First-principles data

With GFN1-xTB (tight binding), we obtain for SiSn (P-6m2) (+1.5% biaxial strain in the (0001) plane) a volume of 28 Å³/atom.
With PET-MAD-S 1.6+D3(BJ) (machine-learned potential), we obtain for CdCl2 (cadmium chloride) (R-3m) a volume of 25 Å³/atom. As measured, it has a volume of 24.94 Å³/atom (diffraction).
Calculations on Pd (Fm-3m) with DFT-PBE yield a volume of 15 Å³/atom. In the lab, it shows a volume of 14.71 Å³/atom (diffraction).
With DFT (LDA), we obtain for defect chalcopyrite cadmium thiogallate (at 3 GPa) a volume of 20 Å³/atom. Experiment gives CdGa2S4 (I-4) at ambient pressure a volume of 22.37 Å³/atom (diffraction).
Calculations on AlB2N2P (I-4m2) (+2.4% biaxial strain in the (001) plane) with DFT (LDA) yield a volume of 9 Å³/atom.
With DFT-PBE, we obtain for NaInSe2 (R-3m) (+1.2% biaxial strain in the (0001) plane) a volume of 26 Å³/atom. As measured, unstrained NaInSe2 (R-3m) has a volume of 23.79 Å³/atom (diffraction).
With WC, we obtain for NaCl-type sodium bromide (+2% uniaxial strain along [001]) a volume of 27 Å³/atom. In experiments on unstrained NaBr (Fm-3m), the volume is 26.65 Å³/atom (305 K, diffraction).
Calculations on Mo3W (P4/mmm) with DFT-PBE yield a volume of 16 Å³/atom.
With DFT-PBEsol, we obtain for AlBP2 (R3m) a volume of 16 Å³/atom.
With DFT-PBE, we obtain for Pt3Cu (P-6m2) a volume of 15 Å³/atom.
Calculations on NiAs-type SnCu (P63/mmc) with DFT-PBEsol yield a volume of 18 Å³/atom. In the lab, it shows a volume of 19.33 Å³/atom (diffraction).
Calculations on B2 MgTl (Pm-3m) with PET-OMAD-S (machine-learned potential) yield a volume of 24 Å³/atom. Measurements on it find a volume of 23.88 Å³/atom (diffraction).